Computed values

Compound & Symmetry & System & lab value & Functional & Remark & Result \\
\hline
AuNi$_{2}$ & No. 139 & ferromagnetic (100) sheets with alternating magnetization & - & LAK & doubtful & DOS near E$_{F}$ (about ±0.4 eV) 0.930 states/eV per atom \\
HfNb$_{3}$Ge$_{4}$ & No. 59 & - & - & PBEsol & - & DOS near E$_{F}$ (about ±0.4 eV) 0.502 states/eV per atom \\
ordered W$_{0.5}$Mo$_{0.5}$Al$_{5}$ & No. 149 & +2% [11$\bar{2}$0] uniaxial strain, lateral dimensions fixed & - & PBE & - & DOS near E$_{F}$ (about ±0.4 eV) 0.197 states/eV per atom \\
NiFe & Pmmn & - & NiFe (alloy, Fm-3m): ordered moment 2.6 μB (for Fe, neutron diffuse scattering) & PBEsol & - & DOS near E$_{F}$ (about ±0.4 eV) 1.032 states/eV per atom; spin polarisation near the Fermi level -35.58 %; largest atomic spin magnetic moment 2.516 μ_B \\